Crystal & Symmetry & Case & Functional & Remark & Result & lab value \\
\hline
Al$_{3}$InN$_{4}$ & P3m1 & under an applied pressure of 2 GPa & PBE+D4 & - & calculated smallest direct gap 1.470 eV & - \\
SnZrO$_{4}$ & P-3m1 & (0001)-plane biaxial strain: +0.75% & PET-OMat-S+D3(BJ) (machine-learned potential) & - & energy relative to the unstrained cell 1.816 meV/atom; mean in-plane stress, positive in tension 2.823 GPa & - \\
Ruddlesden–Popper Co$_{2}$Sr$_{3}$O$_{5}$Cl$_{2}$ & - & (001)-plane biaxial strain: -2% & MACE-MPA-0 (machine-learned potential) & doubtful: it relaxed to a cell whose proportions differ from the given one's by over 8% & volume 17.2 Å³ per atom & unstrained Co2Sr3O5Cl2 (I4/mmm): volume 15.06 Å³/atom (diffraction) \\
TiPtSSe3 & P3m1 & - & r2SCAN & - & density of states within about 0.2 eV of the Fermi level 0.261 states/eV per atom & - \\